{"formula": "CdZnSe2", "sg": "P63mc", "case": "+3% biaxial strain in the (0001) plane, other dimensions held", "xc": "HSE06@PBE", "computed band-gap energy [eV]": 1.50, "observed": "unstrained CdZnSe2 (alloy, F-43m): band gap = 2.1 eV (experimental value quoted from Adachi's 2009 compilation)"}
{"formula": "InGaAsSb", "sg": "Pmm2, orthorhombic", "case": "+2.4% biaxial strain in the (001) plane", "xc": "PBE", "E_strain [meV/atom]": 7.097, "average in-plane stress (tensile positive) [GPa]": 1.569}
{"formula": "Hg2AsBr", "sg": "P3m1, trigonal", "case": "on the lattice of Cd2AsBr", "xc": "PBE", "N(E) within ~0.2 eV of EF [states/eV per atom]": 0.151, "Fermi velocity averaged over the Fermi surface [10⁵ m/s]": 3.292}
{"formula": "gamma-GaSe", "sg": "R3m, rhombohedral", "xc": "r2SCAN+D3(BJ)", "directionally averaged hole effective mass (harmonic mean) [m_e]": 0.314, "observed": "GaSe (phase not stated): hole mass = 0.5 m_e (density-of-states, approximate value, p-type, Hall constant)"}